C₅Si₃W₂ [P3m1, no. 156] | MACE-MPA-0 (machine-learned potential) | volume 11.4 Å³ per atom
4H-SiC [P63mc], -1.2% biaxial strain in the (0001) plane | DFT (LDA) | volume 9.9 Å³ per atom; vs measured: unstrained SiC (R3m): volume = 10.35 Å³/atom (diffraction)
Co₂P₄Ti₉ [P4/mbm, no. 127] | DFT-PBE | volume 14.5 Å³ per atom
As₂In₃P [I4̄m2, no. 119], -1.5% biaxial strain in the (001) plane | DFT-PBEsol | volume 26.9 Å³ per atom